Calculated properties

With DFT-PBE, we obtain for CoAgAl₂ (Fm3̄m, No. 225) (remark: without LO-TO splitting) a highest optical phonon frequency at Γ of 276 cm⁻¹.

Calculations on CaMo₂As₂ (I4/mmm, No. 139) with DFT-PBEsol (remark: without LO-TO splitting) yield a highest optical phonon frequency at Γ of 276 cm⁻¹.

Calculations on hafnon (hafnium(IV) silicate) with DFT-PBEsol (remark: without LO-TO splitting) yield a highest optical phonon frequency at Γ of 1013 cm⁻¹. As measured, it has a highest zone-centre phonon of 1018 cm⁻¹ (Raman spectroscopy).

Calculations on hexagonal close-packed elemental magnesium with DFT-PBEsol (remark: without LO-TO splitting) yield a highest optical phonon frequency at Γ of 254 cm⁻¹. Experiment gives it a highest zone-centre phonon of 7.23 THz (hcp, 290 K, Γ3+ mode, from force-constant fit to measured phonon data).